First-principles data

Q: What does G0W0 from r²SCAN give for K3Nb2AsSe11 (space group Cc) (cell and ions relaxed in r2SCAN+rVV10)?
A: The calculated minimum direct band gap is 2.31 eV.

Q: What does G0W0 from r²SCAN give for monoclinic CuMnO2 (structure from r2SCAN with a Hubbard U correction)?
A: The calculated minimum direct band gap is 1.81 eV.

In experiments on LiYF4 (I41/a), the band gap is 10.3 eV (scheelite, single crystal).
Task: estimate the G0W0 from PBE result for LiYF4 (space group I4_1/a) (structure relaxed at the r²SCAN level).
Answer: calculated minimum direct band gap 12.14 eV

Q: What does PBE give for NaInSe2 (space group R-3m)?
A: The calculated minimum direct band gap is 1.12 eV.

Measurements on GeS (Pnma) find a smallest direct gap of 1.7 eV (single crystal, 20 K, photoreflectance).
Task: estimate the G0W0 from PBE result for orthorhombic GeS (cell and ions relaxed in r2SCAN+rVV10).
Answer: calculated minimum direct band gap 1.68 eV

Experimentally, Ag5IO6 (R-3c) has a band gap of 1.4 eV (optical).
Task: estimate the G0W0 from r²SCAN result for Ag5IO6 (space group R-3c) (structure relaxed at the r²SCAN level).
Answer: calculated minimum direct band gap 1.15 eV

When Li2ZrO3 (C2/c) is measured, the smallest direct gap is 5.5 eV (powder, UV-vis diffuse reflectance).
Q: What does r²SCAN+D4 give for monoclinic Li2ZrO3 (space group C2/c)?
A: The calculated minimum direct band gap is 4.50 eV.

Measurements on AlP (F-43m) find a smallest direct gap of 3.62 eV.
Q: What does evGW0 give for zinc-blende AlP (space group F-43m) (structure relaxed at the r²SCAN level)?
A: The calculated minimum direct band gap is 4.59 eV.

Task: estimate the r²SCANh result for Pd(IO3)2 (space group Pbca).
Answer: calculated minimum direct band gap 2.58 eV

Task: estimate the HSE06 result for antifluorite Be2C.
Answer: calculated minimum direct band gap 5.17 eV

Q: What does LAK give for LiFePO4 (space group Pnma) (structure from r2SCAN with a Hubbard U correction)?
A: The calculated minimum direct band gap is 1.49 eV.

Task: estimate the r2SCAN result for CsLu7Se11 (space group Cmce).
Answer: calculated minimum direct band gap 1.98 eV

In experiments on Y2SiO5 (C2/c), the optical gap is 6.69 eV (8 K).
Task: estimate the BLYP result for X2-Y2SiO5 (space group C2/c).
Answer: calculated minimum direct band gap 4.79 eV

Experiment gives MgSiO3 (enstatite, Pbca) a band gap of 8.8 eV (300 K, normal-incidence specular reflectance).
Task: estimate the HSE06+D3 result for akimotoite (MgSiO3) (space group R-3).
Answer: calculated minimum direct band gap 8.61 eV

Task: estimate the rVV10 result for sulvanite Cu3VS4 (space group P-43m).
Answer: calculated minimum direct band gap 1.32 eV

As measured, Ba0.6Sr0.4TiO3 (alloy, Pm-3m) has a smallest direct gap of 3.55 eV (film, optical transmission).
Q: What does DD-RSH-CAM with spin-orbit coupling give for Ba3Sr2Ti5O15 (space group C2/m) (on the r2SCAN structure)?
A: The calculated minimum direct band gap is 4.25 eV.

Q: What does G0W0 from r²SCAN give for CsSbSe2 (space group P2_1/c) (cell and ions relaxed in r2SCAN+rVV10)?
A: The calculated minimum direct band gap is 2.60 eV.

Experiment gives MgNb2O6 (Pbcn) an optical gap of 4.2 eV (single crystal, 15 K, optical absorption edge).
Task: estimate the r²SCANh result for columbite-type MgNb2O6.
Answer: calculated minimum direct band gap 5.02 eV

In the lab, Sr2Si5N8 (Pmn21) shows an optical gap of 4.4 eV (approximate, reflection spectrum).
Q: What does HSE06 give for Sr2Si5N8 (space group Pmn2_1) (structure relaxed at the r²SCAN level)?
A: The calculated minimum direct band gap is 4.50 eV.

In the lab, Cr2O3 (corundum, R-3c) shows a smallest direct gap of 3.2 eV (film, 300 K, UV-Vis-IR absorption).
Q: What does B3LYP give for alpha-Cr2O3 (structure from r2SCAN with a Hubbard U correction)?
A: The calculated minimum direct band gap is 4.67 eV.

As measured, HfO2 (P21/c) has a smallest direct gap of 5.61 eV (monoclinic, powder, 300 K, diffuse reflectance).
Task: estimate the PBE0 result for baddeleyite-type HfO2.
Answer: calculated minimum direct band gap 6.55 eV

When LaBr3 (P63/m) is measured, the band gap is 5.3 eV.
Task: estimate the rVV10 result for hexagonal LaBr3 (space group P63/m).
Answer: calculated minimum direct band gap 2.99 eV

Experimentally, Cs3Bi2I6Cl3 (P-3m1) has a band gap of 2.07 eV.
Q: What does vdW-DF2 give for Cs3Bi2I6Cl3 (space group P-3m1)?
A: The calculated minimum direct band gap is 1.83 eV.

In the lab, Tl2Hg3Se4 (C2/c) shows an optical gap of 1.57 eV (at an unstated temperature).
Task: estimate the CAM-B3LYP result for Tl2Hg3Se4 (space group C2/c) (cell and ions relaxed in r2SCAN+rVV10).
Answer: calculated minimum direct band gap 4.36 eV